Calculated properties

Calculations on rhombohedral antimony with r2SCAN yield a lowest optical phonon at the zone centre (negative if imaginary) of 112.7 cm⁻¹.

With PBE+D4, we obtain for Al2O3 (space group R3m) (-2.4% uniaxial strain along [0001]) a volume of 9.0 Å³/atom. Measurements on unstrained Al2O3 (R-3c) find a volume of 8.47 Å³/atom (diffraction).

Calculations on ordered HgSe₀.₅S₀.₅ (space group P4̄m2) with PBEsol yield an elastic constant C44 of 20.81 GPa, a Poisson's ratio (Hill average) of 0.380, a longitudinal speed of sound in a polycrystal of 3.094 km/s, a transverse speed of sound in a polycrystal of 1.361 km/s and an elastic Debye temperature of 152.1 K.

Calculations on PbCdTe₂ (space group P3m1) with MACE-MPA-0 (machine-learned potential) yield a formation energy of -0.35 eV/atom.

Calculations on Nb₂S₂SeTe (space group P3m1) with WC yield a density of states within about 0.2 eV of the Fermi level of 1.022 states/eV per atom.

With LDA (VWN), we obtain for SnGeSi₂O₈ (space group Immm) a calculated band gap of 2.10 eV.

With PBEsol, we obtain for InTe (space group Pm-3m) a mean Fermi velocity of 8.050 10⁵ m/s.

Calculations on wurtzite gallium phosphide (space group P6₃mc) (uniaxial [112̄0] strain of +2.4%) with PBEsol (remark: doubtful) yield a static dielectric constant of 12.5. When unstrained GaP (F-43m) is measured, the static permittivity is 11 (298 K).